{"compound": "Al1 Fe6 Sn1", "space_group": "P4/mmm", "system": "neutral vacancy on the Sn sublattice (V_Sn), relative to the pure elements, supercell of 32 atoms", "method": "PBEsol", "energy of formation [eV]": 2.04}
{"compound": "ordered BaPt2As0.25P0.75", "space_group": "C222", "method": "OFR2", "enthalpy of formation [eV/atom]": -0.90}
{"compound": "B2 CoAl", "method": "PBEsol", "bulk modulus [GPa]": 194, "expt.": "bulk modulus = 162 GPa (CsCl type)"}
{"compound": "LaAgIn5", "space_group": "P4/mmm", "method": "OFR2", "near-Fermi-level density of states (DOS, window half-width ≈ 0.4 eV) [states/eV per atom]": 0.439}
{"compound": "SnPb5SeTe5", "space_group": "Pm", "method": "r2SCAN50", "theoretical band gap [eV]": 2.32}
{"compound": "Cl6 Na2 Sn1 Sr1", "space_group": "R3", "system": "Ca incorporated on the Na sublattice (Ca_Na) (site 1 of 2), 1-in-8 replacement", "method": "B1WC", "remark": "doubtful: the run may have ended in a false, metastable or unconverged electronic or spin state", "theoretical largest spacing between adjacent energy levels near the Fermi level [eV]": 3.282, "theoretical HOMO-LUMO energy gap ΔEHL [eV]": 1.112, "max. atomic spin moment ms [μB]": 0.131}
{"compound": "A15 V3Pd", "space_group": "Pm-3n", "method": "MS0", "near-Fermi-level density of states (DOS, window half-width ≈ 0.4 eV) [states/eV per atom]": 1.188}
{"compound": "Bi1 Hf1 Sb1 Zr1", "space_group": "P-3m1", "system": "Ge incorporated on the Sb sublattice (Ge_Sb) (next to 6 Zr), 1-in-8 replacement", "method": "r2SCAN", "ΔE_sub [eV]": -0.69}
{"compound": "Al1 B1 Ta1(100) surface", "space_group": "Cmcm", "system": "9.9 Å slab", "method": "HSE06", "near-Fermi-level density of states (DOS, window half-width ≈ 0.2 eV) [states/eV per atom]": 0.441}
{"compound": "La1 Pt2 Zn4", "space_group": "P4_2/mnm", "system": "neutral Pt-on-Zn antisite defect (Pt_Zn), simulation box of 28 atoms", "method": "HSE06", "near-Fermi-level density of states (DOS, window half-width ≈ 0.4 eV) [states/eV per atom]": 0.323}
{"compound": "C1 Cr1 Mo1 N1(11-20) surface", "space_group": "P-3m1", "system": "6.9 Å slab", "method": "PBEsol", "vacuum work function [eV]": 4.27}
{"compound": "ordered Sr0.75Ca0.25S", "space_group": "Cmmm", "method": "HSE06", "unit-cell edge length a [angstrom]": 8.423, "b [angstrom]": 11.91, "c [angstrom]": 4.211}
{"compound": "Ag2 Au1 La6(10-11) surface", "space_group": "P-3m1", "system": "8.5 Å slab", "method": "PBEsol", "vacuum work function [eV]": 2.72}
{"compound": "Sr6IrPt", "space_group": "P-31c", "system": "neutral Sr vacancy, 32-atom cell", "method": "PBEsol", "near-Fermi-level density of states (DOS, window half-width ≈ 0.4 eV) [states/eV per atom]": 0.602}
{"compound": "fergusonite YNbO4", "space_group": "C2/c", "system": "vanadium incorporated on the Nb sublattice, 1-in-4 replacement", "method": "HSE06", "unit-cell edge length a [angstrom]": 7.248, "b [angstrom]": 11.04, "c [angstrom]": 5.132, "average bond length at the dopant site (4 nearest neighbors) [angstrom]": 1.719, "change in average atomic volume [%]": -0.034}
{"compound": "Fr2Na3LiP2", "space_group": "Pm", "method": "r2SCAN", "me* [m₀]": 0.14}
{"compound": "K2NaSbO4", "space_group": "I-4", "system": "(100) surface, 15.3 Å film", "method": "OFR2", "theoretical band gap [eV]": 2.56}
{"compound": "Ag2 Pd3 Pt1", "space_group": "P2_1/m", "method": "PBEsol", "theoretical band gap [eV]": 0.00}
{"compound": "Sb2Te3", "system": "sheet", "method": "PBEsol", "theoretical largest spacing between adjacent energy levels near the Fermi level [eV]": 0.655, "theoretical HOMO-LUMO energy gap ΔEHL [eV]": 0.655}
{"compound": "Au2 Ca1 Mg4(001) surface", "space_group": "P4_2/mnm", "system": "11.1 Å slab", "method": "HSE06", "theoretical band gap [eV]": 0.00}
{"compound": "Ag2CdP2S6", "space_group": "C2/c", "system": "sheet, 2 layers", "method": "HSE06+D3", "ionization energy [eV]": 6.78}
{"compound": "Ba2N6BrCl", "space_group": "Pm", "method": "MACE-MPA-0 (machine-learned potential)", "GH [GPa]": 19.69, "Young's modulus (Voigt–Reuss–Hill average) [GPa]": 51.17, "maximum zone-centre phonon frequency ω_max of the modelled cell [cm^-1]": 2213, "mixing enthalpy with respect to P21/m BaN3Cl and P21/m BaN3Br [meV atom⁻¹]": 5.208, "ν_VRH": 0.299, "aggregate compressional wave velocity VP [km/s]": 4.282}
{"compound": "O9 Sc1 Sr3 Ti2", "space_group": "P-3m1", "system": "Zr incorporated on the Sr sublattice (Zr_Sr) (site 2 of 2), 1-in-6 replacement", "method": "PBEsol", "unit-cell edge length a [angstrom]": 5.581, "c [angstrom]": 6.900, "change in average atomic volume [%]": 0.355}
{"compound": "K2TlPO4", "space_group": "Imm2", "system": "(100) surface, 11.3 Å film", "method": "LDA", "ionization energy [eV]": 4.68}
{"compound": "Br7 Mn2 Rb3", "space_group": "I4/mmm", "system": "neutral vacancy on the Mn sublattice (V_Mn), relative to the pure elements, supercell of 24 atoms", "method": "PBEsol", "remark": "not the ground state", "energy of formation [eV]": 0.90}
{"compound": "Ag1 Au3 Bi2 In2", "space_group": "Pmmm", "method": "HISS", "near-Fermi-level density of states (DOS, window half-width ≈ 0.4 eV) [states/eV per atom]": 0.324}
{"compound": "monazite-type LaVO4", "system": "Y incorporated on the La sublattice (Y_La), 1-in-4 replacement", "method": "HSE06", "theoretical largest spacing between adjacent energy levels near the Fermi level [eV]": 5.062, "theoretical HOMO-LUMO energy gap ΔEHL [eV]": 5.062, "expt.": "undoped LaVO4 (monoclinic monazite, P21/c): band gap = 3.4 eV (powder, 300 K, diffuse reflectance)"}
{"compound": "Ag3Al", "space_group": "C2/c", "system": "neutral Ag vacancy (next to 8 Ag and 4 Al), 32-atom cell, Ag-rich", "method": "PBEsol", "energy of formation [eV]": 0.93}
{"compound": "Fr2 Te3 Zn2(010) surface", "space_group": "C2/m", "system": "11.2 Å slab", "method": "HSE12s", "remark": "doubtful: the cell's symmetry or starting geometry may have kept it from a lower structure", "theoretical band gap [eV]": 2.14}
{"compound": "Fe2 Ge2 Th1(101) surface", "space_group": "I4/mmm", "system": "3.8 Å slab", "method": "rVV10", "net magnetization [μB per atom]": 0.79}
{"compound": "Sc2Cu2Bi", "space_group": "P4/mbm", "system": "neutral N interstitial, 30-atom cell", "method": "SG4", "near-Fermi-level density of states (DOS, window half-width ≈ 0.4 eV) [states/eV per atom]": 0.532}
{"compound": "α-PbO2", "space_group": "Pbcn", "system": "C incorporated on the Pb sublattice (C_Pb), 1-in-8 replacement", "method": "r2SCAN", "theoretical largest spacing between adjacent energy levels near the Fermi level [eV]": 0.258, "theoretical HOMO-LUMO energy gap ΔEHL [eV]": 0.044, "expt.": "undoped PbO2 (β, P42/mnm): optical gap = 1.7 eV"}